Simulation summary

monoclinic niobium iridium tetratelluride in No. 10 by r2SCAN+rVV10 → shear modulus μ 13 GPa, elastic modulus (E) 35 GPa
tetragonal BiGa₂La₅ (0 0 1) in No. 140 by r2SCAN+rVV10 → WF 3.4 eV
hcp cobalt (0001), spin-unpolarized by r²SCAN → γ_surf 2.7 J/m^2 [observed: Co (β (HCP), P63/mmc): mean surface energy 2.1 J/m²]
Ni5O8 in R-3m by r2SCAN+U → volume per atom 10 Å³/atom
monoclinic BiO₉Ta₃ in No. 11 by r2SCANh → formation energy -2.8 eV atom⁻¹
orthorhombic BaSi2 in Pnma by a fit to the RPA's screening (on r2SCAN's bands) → inverse screening length μ 1.16 Å⁻¹
orthorhombic Cd₂Rh₃Sn (1 0 0) in No. 65 by r²SCAN → WF 4.5 eV
Ca2(O2)F2 in C2/m by an estimate of Ce³⁺'s light (PBEsol ΔSCF and a learned potential's force constants) → estimated Ce³⁺ Stokes shift 0.66 eV, estimated FWHM of each of the two Ce³⁺ emission bands at room temperature 347 meV
cubic ScSn₃ in No. 221 by r2SCAN+rVV10 → mass density 6.96 g/cm³, ΔE vs. competing phases 130 meV/atom, cohesive energy per atom 3.92 eV atom⁻¹, density of states at the Fermi energy 0.61 per eV per atom
monoclinic PbSb₃₁Si₁₆Zn₁₆ (1 1 1̄) in No. 5 by r²SCAN → γ_surf 0.6 J/m^2
rhombohedral La₄O₁₂Ti₃ in No. 148, point defect Oᵢ by r2SCAN, against HSE06's band edges → donor ionization energy 3.31 eV, defect acceptor level above the valence band edge 2.35 eV, trap depth of the deepest defect level, relative to the nearest band edge 2.22 eV
BaSrLa4O8 in Pmc21, (010) surface by r²SCAN → IP 4.9 eV
hexagonal AlPtTi in No. 194, spin-unpolarized by r²SCAN → mass density 9.81 g/cm³, cohesive energy per atom 5.63 eV atom⁻¹, density of states at the Fermi energy 0.618 per eV per atom
ilmenite lithium niobate (0001) by r2SCAN+rVV10 → γ_surf 0.5 J/m^2
tetragonal Al₅Mn₃ in No. 139 by r²SCAN → r.m.s. velocity on the Fermi surface 4.74 10⁵ m/s, a-axis plasma energy ħω_p 3.52 eV, Drude plasma frequency for E ∥ b 3.52 eV, ωp (E ∥ c) 3.42 eV
rhombohedral CdInSbTe in No. 160 by derived from HSE06, and from the study of doping limits (r2SCAN+rVV10, against HSE06's band edges) → Fermi energy range ΔEF between the two doping limits 0.77 eV